Task: estimate the Stillinger-Weber (force field) result for metacinnabar (HgS).
Answer: mean atomic volume 25.1 Å³/atom
In the lab, it shows a volume of 25.05 Å³/atom (diffraction).

Task: estimate the PET-OMAD-S+D3(BJ) (machine-learned potential) result for hexagonal GaAlTe2 (space group #187).
Answer: mean atomic volume 28.2 Å³/atom

Q: What does HSE06 hybrid DFT give for triclinic YIn2ScO6 (space group #1)?
A: The computed bandgap is 4.07 eV.

Q: What does HSE06 hybrid DFT give for rhombohedral Ge3Si6C (space group #160)?
A: The mean atomic volume is 18.9 Å³/atom.